Crystal & Space group & Case & Functional & V/N [Å³ per atom] & experiment \\
\hline
AlGaTlI3 & P21/m & - & r2SCAN+rVV10 & 34.1 & - \\
B19C2N19 & R3m & ISPIN = 1 & HSE06 hybrid DFT & 5.8 & - \\
TcMoW2 & Fm-3m & - & DFT (PBEsol) & 15.2 & - \\
In5CuK4Se10 & Cc & - & r2SCAN meta-GGA & 29.3 & - \\
Zn4MgS5 & I-4 & - & r2SCAN+rVV10 & 19.9 & - \\
CsCuZnTiSe4 & Pc & - & HSEsol & 30.4 & - \\
Zr3B3N & R-3m & - & r2SCAN meta-GGA & 11.8 & - \\
ZnGa2GeN4 & I-42m & - & HSE06 hybrid DFT & 11.3 & - \\
RuLa3NaO6 & R-3c & - & DFT (PBEsol) & 13.3 & - \\
GeW6O14 & P3 & - & r2SCAN+U & 10.7 & - \\
Ba2La2Nd2Mg3HfTa2O18 & P-3 & - & r2SCAN meta-GGA & 13.0 & - \\
Ba3Si6O6C3N10 & P1 & - & PBE0 & 15.1 & - \\
Ga3InN4 & P63mc & - & r2SCAN meta-GGA & 12.4 & - \\
Co2MnSn & Fm-3m & - & r2SCAN meta-GGA & 13.2 & volume 13.57 Å³/atom (diffraction) \\
GaInSe3 & R3m & - & r2SCAN+rVV10 & 25.4 & - \\
cubic perovskite SrGeO3 & - & - & r2SCAN+rVV10 & 10.9 & SrGeO3 (C2/c): volume 15.91 Å³/atom (293 K, diffraction) \\